According to r2SCAN+U shifted to the HSE06 gap, MnZrSnO6 (P42nm) has a n∞ of 2.24, an electronic part of the relative permittivity (εel) of 5.02, a refractive index at 589 nm of 2.34, a long-wavelength birefringence of 0.117, a double refraction for 589 nm light of 0.118 and a threshold energy for direct absorption of 1 per micrometer of 3.45 eV.

According to r2SCAN, Nb6VRu (I4/mmm, tetragonal) has a net magnetization of 0.0 μ_B/atom.

At the r2SCAN+rVV10 level, TlAgGa2Cl8 (R-3, rhombohedral) shows an average Tl Bader charge of 0.81 e, an average Ag Bader charge of 0.66 e, an average Ga Bader charge of 1.64 e and an average Cl Bader charge of -0.60 e.

According to r2SCAN+rVV10, Ba4PI3 (Cmmm, orthorhombic) has an imaginary dielectric function ε2 (interband only) at 0.5 eV of 18, an imaginary dielectric function ε2 (interband only) at 0.75 eV of 8.4, an imaginary dielectric function ε2 (interband only) at 1 eV of 3.7, an imaginary dielectric function ε2 (interband only) at 1.25 eV of 1.8, an imaginary dielectric function ε2 (interband only) at 1.5 eV of 1.4 and an imaginary dielectric function ε2 (interband only) at 2 eV of 0.67.

At the r2SCAN+rVV10 level, HgC4N2H4Cl2 (C2/m, monoclinic) shows a volume per atom of 13 Å^3/atom. In experiments on it, the volume is 13.67 Å³/atom (293 K, diffraction).

According to r2SCAN, Tb2Ni5C3 (P4/mbm) has a volume per atom of 13 Å^3/atom.

At the r2SCAN level, 119Sn Mössbauer spectroscopy of K2SnO2 (P212121, orthorhombic) shows a tin isomer shift referenced to SnO2 or CaSnO3 of 1.90 mm/s, a tin quadrupole splitting Δ of 2.05 mm/s, a main component Vzz of the EFG tensor at Sn of -24.0 ×10²¹ V/m² and a Sn-site field-gradient asymmetry parameter of 0.43.

At the r2SCAN level, C8H12Ag2N4O6S (C2/c, monoclinic) shows a r2SCAN gap without SOC of 1.46 eV.